HSE03 run on hexagonal HfCrAs (space group P-62m) finished: volume = 15.3 A^3/atom
DFT-HSE06 run on rhombohedral CsNaTlBi (space group R3m) finished: volume = 41.9 A^3/atom
DFT-PBEsol run on monoclinic Ru2Co3 (space group C2/m) finished: volume = 11.4 A^3/atom
DFT-PBEsol run on cubic SiN2 (space group Pa-3) finished: volume = 7.3 A^3/atom
DFT-PBEsol run on MoZr3O8 (space group C222) finished: volume = 13.8 A^3/atom
DFT-PBEsol run on rhombohedral RhPd4 (space group R-3m) finished: volume = 14.3 A^3/atom
PET-OMat-S (machine-learned potential) run on monoclinic ordered Mg0.2Cd0.6Hg0.2Te (space group Cm) finished: volume = 36.1 A^3/atom
DFT-r2SCAN run on hexagonal Sr2Au3Al6 (space group P-62m) finished: volume = 21.3 A^3/atom
mBEEF run on monoclinic Y3LuSi4 (space group Cm) finished: volume = 21.2 A^3/atom
MACE-MPA-0 (machine-learned potential) run on hexagonal Ba2Ga3Ge (space group P6/mmm) finished: volume = 28.4 A^3/atom
DFT-r2SCAN run on tetragonal RuCo2CuAl4 (space group I4/mmm) finished: volume = 12.2 A^3/atom
EAM (force field) run on Co3Ni2Ag3 (space group Cmmm) finished: volume = 13.7 A^3/atom
DFT-PBEsol run on monoclinic CsAuSe3 (space group C2/c) finished: volume = 30.2 A^3/atom [experiment: volume 31.67 Å³/atom (diffraction)]
MACE-MPA-0 (machine-learned potential) run on cubic MgPtPdAl (space group F-43m) finished: volume = 15.1 A^3/atom
PET-OMat-S (machine-learned potential) run on orthorhombic HfNbAg2Ge4 (space group Imma) finished: volume = 17.6 A^3/atom
PET-MAD-S 1.6 (machine-learned potential) run on monoclinic AgCu9 (space group C2/m) finished: volume = 12.1 A^3/atom
EAM (force field) run on monoclinic Ag8Al3 (space group C2/m) finished: volume = 16.8 A^3/atom
PET-OMat-S (machine-learned potential) run on tetragonal In2Sn2BiSb (space group P-4m2) finished: volume = 34.4 A^3/atom
MEAM (force field) run on MnFe3Ni6 (space group P21/m) finished: volume = 11.4 A^3/atom
PET-OMat-S (machine-learned potential) run on monoclinic ordered Ta1.5Nb1.5GaN (space group Cm) finished: volume = 14.8 A^3/atom
r²SCAN+D3(BJ) run on monoclinic Sb2SSeTe (space group C2/m) finished: volume = 28.1 A^3/atom
GFN1-xTB (tight binding) run on monoclinic ordered Al0.375Ga0.625As0.875Sb0.125 (space group Pm) finished: volume = 23.7 A^3/atom
DFT-PBEsol run on RuIr5 (space group P4/mmm) finished: volume = 13.9 A^3/atom
SevenNet-0 (machine-learned potential) run on monoclinic ordered Cd0.1Hg0.1Zn0.8Se0.6Te0.4 (space group C2) finished: volume = 27.2 A^3/atom